Simulation summary

According to PBEsol, Nb11Cr in Cmmm, No. 65 has an incompressibility of 185 GPa. According to r2SCAN+SOC, CaZrN2 in P4/mmm, No. 123 (P2/m order with 67% unlike pairs) (remark: doubtful: it includes the strain energy of another functional's geometry) has a relative energy vs. R-3m ordering of 264.4 meV per atom. At the r2SCAN level, Fe3Pt in Pm-3n, No. 223 (spins 120° order) shows a magnetic moment per atom of 0.00 μB per atom. In experiments on Fe3Pt (Cu3Au (L1_2) type, ordered, Pm-3m), the saturation moment per atom is 2.2 μB (extrapolated to 0 K, magnetization). At the r2SCAN level, Sc6WO12 in R-3, No. 148 (-1.2% biaxial strain in the (0001) plane) shows a mean atomic volume of 11.3 A^3/atom. In the lab, unstrained Sc6WO12 (R-3) shows a volume of 11.66 Å³/atom (diffraction). At the HSEsol level, NpF3 in P6_3/m, No. 176 shows a maximum atom-resolved spin moment of 3.495 μ_B. At the TM level, YZr2Co4Zn in R-3m, No. 166 (remark: doubtful: it includes the strain energy of another functional's geometry) shows a ΔHf of -0.17 eV/atom. At the PET-MAD-S 1.6 (machine-learned potential) level, Hg3BeS2Se2 in Cmm2 shows a G_VRH of 21.61 GPa, a Young's modulus (Voigt–Reuss–Hill average) of 57.62 GPa, a νH of 0.333, an aggregate compressional wave velocity VP of 3.479 km s⁻¹, a speed of sound (shear waves, polycrystal) of 1.740 km s⁻¹ and a ΘD (elastic) of 200.9 K. At the MACE-MPA-0+D3(BJ) (machine-learned potential) level, stannite Cu2CdSnS4 in I-42m (-0.5% uniaxial strain along [100]) shows a mean atomic volume of 20.8 A^3/atom. At the r2SCAN+D3(BJ) level, C3H5AuClN in P21/m (at 2 GPa) shows a mean atomic volume of 10.7 A^3/atom. According to PBEsol, Mg5STe4 in Imm2, No. 44 has an average electron effective mass of 0.20 m_0. At the r2SCAN level, Hf2ZrTiO8 in P-42m, No. 111 shows a mean atomic volume of 10.7 A^3/atom. At the HSE06 level, BaSrTiS4 in P2_1/m, No. 11 shows a ΔHf of -1.98 eV/atom. At the r2SCAN+rVV10 level, In4Se3S in P3m1 shows a calculated min. direct gap of 0.865 eV. At the MS2 level, Ge2SSe in Pmn2_1, No. 31 (+1.6% biaxial strain in the (010) plane, other dimensions held) shows a hole conductivity effective mass (directional harmonic mean) of 2.299 m_0. At the LDA+U level, Cs3SbO4 in Imm2, No. 44 (remark: doubtful) shows a hole conductivity effective mass (directional harmonic mean) of 3.823 m_0. At the r2SCAN level, FePt5 in P4/mmm, No. 123 shows an incompressibility of 249 GPa. At the r2SCAN level, Sr2PtPd3Ga4 in P-4m2, No. 115 shows a ΔHf of -0.80 eV/atom. According to r2SCAN, MgSc4Co5 in P4/mmm (on the lattice of MgV4Co5) (remark: doubtful) has a DOS within ~0.2 eV of EF of 0.324 states/eV per atom. According to PET-OMat-S (machine-learned potential), LaSrZn2Sn2 in P-3m1, No. 164 has a G_VRH of 30.35 GPa, a Young's modulus (Voigt–Reuss–Hill average) of 73.83 GPa, a c11 of 104.7 GPa, a c12 of 21.04 GPa, a c13 of 26.63 GPa and a c33 of 51.33 GPa. According to r2SCAN, Y6Rh2Al5ZnGe4 in Amm2, No. 38 has a crystallographic density Dx of 5.774 g cm⁻³, a ⟨dNN⟩ of 2.737 Å, a lattice parameter along the a axis of 8.463 Å, a unit-cell parameter b of 11.99 Å, a c-axis length of 6.973 Å and a mean Zn-site bond distance (CN = 12) of 2.991 Å. According to PBEsol, UFe2Si2 in I4/mmm, No. 139 (remark: without LO-TO splitting) has a highest Γ-point phonon frequency of 467 cm-1. According to LDA, PtAuAg10 in Cm, No. 8 (-0.8% uniaxial strain along [010]) has a DOS within ~0.4 eV of EF of 0.291 states/eV per atom. According to r2SCAN, K4Li2AlGaP4 in I222, No. 23 (+0.75% biaxial strain in the (001) plane) has an average electron effective mass of 0.66 m_0. At the HSE06 level, Mg2Hg2S3Se in R3m, No. 160 shows a calculated energy band gap of 1.15 eV. According to r2SCAN, InScPt2Ga2 in P-3m1, No. 164 (at 7.5 GPa) has a mean atomic volume of 16.4 A^3/atom. At the mBJ level, Al5P2As3 in I-4m2, No. 119 (at 4 GPa) shows an onset energy of strong light absorption (abs. coeff. 10/μm) of 3.952 eV, a reflectance R at λ = 589 nm of 24.01 %, an index of refraction at 589 nm of 2.922, a k (589 nm) of 0.000, an index of refraction at 193 nm of 1.731 and a k (193 nm) of 3.002. At the r2SCAN+SOC level, InGaAl5As7 in R3m, No. 160 shows a hole conductivity effective mass (directional harmonic mean) of 0.275 m_0. At the PBEsol level, NiCo6Pt in P-6m2, No. 187 shows a DOS within ~0.2 eV of EF of 0.704 states/eV per atom, a spin polarisation near the Fermi level of -51.44 %, a maximum atom-resolved spin moment of 1.682 μ_B, a MCA energy (positive for easy-axis anisotropy) of -0.006 meV per atom, a Ku of -0.083 MJ/m³ and an atomic orbital magnetic moment (most magnetic element) of 0.066 μ_B. According to rVV10, phenanthrene (C14H10) (at 6 GPa) (remark: doubtful: the cell isn't fully relaxed) has a lowest optical phonon frequency at Γ (imaginary shown as negative) of 50.98 cm-1. At the HSE06+D3 level, Kr in Fm-3m, No. 225 (at 8 GPa) shows a lattice parameter along the a axis of 4.879 Å, a crystallographic density Dx of 4.792 g cm⁻³, a ⟨dNN⟩ of 3.450 Å, a shortest center-to-vertex distance in the Kr coordination polyhedron of 3.450 Å, a longest Kr–X distance (X = first-shell neighbor) of 3.450 Å and a ΔV/V of -46.80 %. When Kr (fcc, Fm-3m) at ambient pressure is measured, a = 5.72 Å (58 K) and the density is 3 g/cm³ (85 K, X-ray). At the PBEsol level, MgZr4N5 in Immm, No. 71 shows an incompressibility of 243 GPa. According to LDA, UPt2Ge2 in P4/nmm, No. 129 (remark: doubtful: it includes the strain energy of another functional's geometry) has a ΔHf of -0.45 eV/atom.